Computed values

Experimentally, Si (Fd-3m) has a volume of 20.02 Å³/atom (300 K, diffraction). Within HSE06, Si (P43212, No. 96) is found to have an atomic volume of 18.0 Å³/atom.
Within GAM, ScN (P42/mnm, No. 136) is found to have an electron effective mass of 0.56 m_0.
Within LDA, Ni3Li (Pm-3m, No. 221) is found to have a net magnetization of 0.18 μB per atom.
Within SevenNet-l3i5 (machine-learned potential), Rh2CoPt3 (Cmmm) is found to have an atomic volume of 14.5 Å³/atom.
Mn2FeNi (Cmmm, No. 65) was studied in PET-OMat-S (machine-learned potential), where its B_0 equals 112 GPa.
Within PBEsol, HfMn2AsP (P4/mmm) (1 + 1 superlattice) is found to have a formation energy from the elements of -0.63 eV atom⁻¹.
Within r²SCAN, K4ZnCdPbSn (Cm, No. 8) is found to have an atomic volume of 37.0 Å³/atom.
Within PBEsol, Fe3CoPt2 (P2/m) is found to have a density of states N(E) averaged over approximately E_F ± 0.4 eV of 0.772 states/eV per atom, a DOS spin polarization near E_F of -29.92 % and a highest spin magnetic moment among all atomic sites of 2.780 μ_B.
A sheet of PbAt2 (two layers, turned 180°, At over a deeper At) was studied in LDA, where its E_vac − E_VBM equals 6.02 eV.
Hf2Sn2S2Se5Te (P3m1) (2 + 2 superlattice) was studied in r2SCAN+D3(BJ), where its formation energy from the elements equals -0.98 eV atom⁻¹.
SmInSe2 (R-3m, No. 166) was studied in PET-OMat-S (machine-learned potential), where its elastic constant C44 equals 22.46 GPa, its frequency of the highest optical mode at Γ in the computed cell equals 156.2 cm-1, its ν_VRH equals 0.249, its polycrystalline P-wave velocity equals 3.313 km s⁻¹, its polycrystalline transverse sound velocity equals 1.917 km s⁻¹ and its Debye temperature (elastic) equals 203.6 K.
Within r²SCAN, Nb2B3 (Cmcm, No. 63) is found to have a computed E_g of 0.00 eV.
RbZnP (P63/mmc, No. 194) was studied in r²SCAN, where its formation energy from the elements equals -0.56 eV atom⁻¹.
Within HSE06, SnSiO4 (I41/a, No. 88) is found to have a median optical transition energy of 12.37 eV.
Within PBEsol+DMFT, Pd2Si (Fm-3m, No. 225) is found to have a largest long-lived d-shell local moment in the paramagnetic state of 0.024 μ_B, a largest instantaneous d-electron local moment of 0.757 μ_B and a quasiparticle mass enhancement 1/Z of 1.025.
BaSrCaIn2Sb4 (Cm) (1 + 1 superlattice) was studied in MACE-MPA-0 (machine-learned potential), where its formation energy from the elements equals -0.69 eV atom⁻¹.